Computed values

Compound  Symmetry  Case  Functional  Remark  Result  measured
wurtzite indium phosphide  P63mc, hexagonal  -  PBEsol  -  elastic constant C33 130.1 GPa; elastic constant C44 26.54 GPa; Poisson's ratio (Hill average) 0.293; Vickers hardness (empirical estimate) 4.827 GPa; longitudinal speed of sound in a polycrystal 4.785 km/s; transverse speed of sound in a polycrystal 2.589 km/s  InP (F-43m): Poisson's ratio 0.292 (isotropic average of measured elastic constants), longitudinal speed of sound 5.13 km/s; InP (zinc blende, F-43m): microindentation hardness 430 kgf/mm², or 4.22 GPa (20 g load, PMT-3 microhardness tester); InP (zincblende, F-43m): transverse speed of sound 3.1 km/s (300 K)
zinc-blende AlP  F-43m  +1.12% shear strain between [110] and [001]  r2SCAN  -  energy relative to the unstrained cell 0.537 meV/atom; shear stress 0.748 GPa  -
bismuth dioxide  P42/mnm, tetragonal  -  PBEsol  -  volume 15.3 Å³/atom  BiO2 (P21/m): volume 23.80 Å³/atom (298 K, diffraction)
Na2Sb2O3Se  Imm2, orthorhombic  -  PBE  -  volume 20.1 Å³/atom  -
Ba2ScTaO6 (barium scandium tantalum oxide)  Fm-3m, cubic  at the lattice parameters of Ba2YTaO6  PBEsol  without LO-TO splitting  highest zone-center phonon 730 cm-1  -
ordered Cd0.5Zn0.5Te  R3m, rhombohedral  -  r2SCAN  -  calculated smallest direct gap 1.447 eV  -
K2CaSiO4  I-42m, tetragonal  -  r2SCAN  -  hole mass (harmonic mean over directions) 2.704 m_e  -
CuAu-ordered In0.5Ga0.5P  P-4m2, tetragonal  -0.75% uniaxial strain parallel to [110]  GFN1-xTB (tight binding)  -  lowest optical phonon at the zone centre (negative if imaginary) 68.61 cm⁻¹  -
Tl5RbCl5Br  Pmmm, orthorhombic  -  PBE  -  lattice constant a 4.657 Å; lattice constant b 6.637 Å; lattice constant c 13.99 Å; density 5.242 g/cm³; mean distance to the nearest neighbour 3.265 Å; shortest distance from Rb to its first shell of neighbours 3.318 Å  -
SnZrS4  P-3m1  -  PBE+D3(BJ)  -  calculated band gap 0.83 eV  -
CdSnSb2 (cadmium tin antimonide)  R3m, rhombohedral  -  r2SCAN  -  density of states within about 0.2 eV of the Fermi level 0.174 states/eV per atom; mean Fermi velocity 4.458 10⁵ m/s  -
ordered CuGaS1.5Se0.5  C2, monoclinic  at the lattice parameters of Cu2In2S3Se  PBE  doubtful: the gap is so narrow that the bands may be crossed or inverted  calculated smallest direct gap 0.137 eV  unstrained CuGaS1.5Se0.5 (alloy, I-42d): band gap 2.29 eV (experimental value quoted from Samanta)